{"compound": "RhGa₃", "space_group": "P4₂/mnm, no. 136", "method": "PET-OMat (a learned potential that was trained on PBE), at its own relaxed structure and not DFT's", "V/N [Å^3/atom]": 18.2, "measured": "RhGa3 (Cmc21): volume = 15.56 Å³/atom (diffraction)"}
{"compound": "chromium diantimonide (CrSb₂)", "space_group": "Pnnm, no. 58", "method": "r2SCAN+D3", "remark": "D3 may have made this false", "V/N [Å^3/atom]": 22.8, "measured": "volume = 22.59 Å³/atom (diffraction)"}
{"compound": "palladium cobaltate delafossite", "method": "rev-vdW-DF2", "V/N [Å^3/atom]": 10.3}
{"compound": "rock-salt YbS", "space_group": "Fm-3m", "method": "optB86b-vdW", "V/N [Å^3/atom]": 21.0, "measured": "volume = 22.87 Å³/atom (diffraction)"}
{"compound": "tungsten oxytetrafluoride (WOF₄)", "space_group": "P1̄, no. 2", "method": "BEEF-vdW", "V/N [Å^3/atom]": 16.2, "measured": "WOF4 (C2/m): volume = 14.86 Å³/atom (diffraction)"}
{"compound": "chernovite-(Y) (yttrium arsenate)", "method": "DFT-PBE", "V/N [Å^3/atom]": 13.5, "measured": "volume = 12.40 Å³/atom (diffraction)"}
{"compound": "MnP-type NiSi", "space_group": "Pnma", "method": "r2SCAN+rVV10", "V/N [Å^3/atom]": 11.8, "measured": "volume = 12.15 Å³/atom (diffraction)"}
{"compound": "C16 copper dialuminide", "method": "vdW-DF3-opt2", "V/N [Å^3/atom]": 14.7, "measured": "volume = 14.96 Å³/atom (diffraction)"}
{"compound": "NaGe₃P₃", "space_group": "Pmc2₁, no. 26", "method": "rVV10", "V/N [Å^3/atom]": 23.1, "measured": "volume = 22.51 Å³/atom (93 K, diffraction)"}
{"compound": "rhombohedral antimony telluride", "space_group": "R3̄m, no. 166", "method": "vdW-DF-cx", "V/N [Å^3/atom]": 31.9, "measured": "volume = 31.24 Å³/atom (diffraction)"}
{"compound": "Tl₂TeBr₆", "space_group": "P4/mnc, no. 128", "method": "SCAN", "V/N [Å^3/atom]": 33.4, "measured": "volume = 33.10 Å³/atom (diffraction)"}
{"compound": "3C-SiC", "space_group": "F-43m", "method": "r2SCAN-L", "V/N [Å^3/atom]": 10.3, "measured": "volume = 10.35 Å³/atom (diffraction)"}
{"compound": "ilmenite-type cobalt titanate", "method": "PET-OMATPES (a learned potential that was trained on r2SCAN), at its own relaxed structure and not DFT's", "V/N [Å^3/atom]": 10.2, "measured": "volume = 10.31 Å³/atom (diffraction)"}
{"compound": "AlB2-type vanadium diboride", "method": "optB88-vdW", "V/N [Å^3/atom]": 7.9, "measured": "volume = 7.82 Å³/atom (diffraction)"}
{"compound": "Pb₄Ga₄GeS₁₂", "space_group": "P4̄2₁c, no. 114", "method": "DFT (r2SCAN)", "V/N [Å^3/atom]": 24.2, "measured": "volume = 23.43 Å³/atom (293 K, diffraction)"}
{"compound": "Ba₂HgS₅", "space_group": "Pnma, no. 62", "method": "DFT-PBEsol", "V/N [Å^3/atom]": 26.7, "measured": "volume = 27.67 Å³/atom (293 K, diffraction)"}
{"compound": "orthorhombic bismuth tantalate", "method": "PBE0", "V/N [Å^3/atom]": 13.9, "measured": "volume = 13.72 Å³/atom (diffraction)"}
{"compound": "Ti2GaN", "space_group": "P63/mmc", "method": "revPBE", "V/N [Å^3/atom]": 13.3}
{"compound": "rock-salt ThN", "space_group": "Fm-3m", "method": "r2SCAN-L", "V/N [Å^3/atom]": 17.3, "measured": "volume = 17.07 Å³/atom (diffraction)"}
{"compound": "ScSI", "space_group": "Pmmn", "method": "revPBE+D3", "remark": "it relaxed far from the starting structure", "V/N [Å^3/atom]": 27.7}
{"compound": "Ag₇AsS₆", "space_group": "P2₁3, no. 198", "method": "vdW-DF2", "V/N [Å^3/atom]": 24.1, "measured": "volume = 20.52 Å³/atom (diffraction)"}
{"compound": "EuCdGeS4", "space_group": "Ama2", "method": "DFT (r2SCAN)", "V/N [Å^3/atom]": 24.0}
{"compound": "PbAlO(BO3)", "space_group": "Pnma", "method": "BLYP", "V/N [Å^3/atom]": 12.6, "measured": "volume = 11.33 Å³/atom (diffraction)"}
{"compound": "beta-sodium disulfide", "space_group": "P6₃/mmc, no. 194", "method": "PBE+D3", "V/N [Å^3/atom]": 21.1, "measured": "Na2S2 (R-3m): volume = 26.23 Å³/atom (diffraction)"}
{"compound": "matlockite-type BaClF", "space_group": "P4/nmm", "method": "BEEF-vdW", "V/N [Å^3/atom]": 24.7, "measured": "volume = 23.56 Å³/atom (diffraction)"}
{"compound": "full-Heusler Ni₂TiSn", "method": "MACE-MPA-0 (a learned potential that was trained on PBE), at its own relaxed structure and not DFT's", "V/N [Å^3/atom]": 14.3, "measured": "volume = 14.11 Å³/atom (diffraction)"}
{"compound": "karelianite (vanadium sesquioxide)", "method": "PBE+D3", "V/N [Å^3/atom]": 9.6, "measured": "volume = 9.88 Å³/atom (diffraction)"}
{"compound": "zinc-blende InSb", "space_group": "F-43m", "method": "PET-OMATPES (a learned potential that was trained on r2SCAN), at its own relaxed structure and not DFT's", "V/N [Å^3/atom]": 35.2, "measured": "volume = 33.98 Å³/atom (diffraction)"}
{"compound": "LaAuSb₂", "space_group": "P4/nmm, no. 129", "method": "HSEsol", "V/N [Å^3/atom]": 25.3, "measured": "volume = 25.66 Å³/atom (diffraction)"}
{"compound": "bismuth copper oxyselenide (BiCuOSe)", "space_group": "P4/nmm, no. 129", "method": "DFT-PBE", "V/N [Å^3/atom]": 17.8}
{"compound": "rock-salt lanthanum monotelluride", "space_group": "Fm3̄m, no. 225", "method": "r2SCAN+rVV10", "V/N [Å^3/atom]": 33.7, "measured": "volume = 33.32 Å³/atom (diffraction)"}
{"compound": "lithium manganese phosphate (LiMnPO₄)", "space_group": "Pnma, no. 62", "method": "B3LYP", "V/N [Å^3/atom]": 11.0, "measured": "volume = 10.81 Å³/atom (diffraction)"}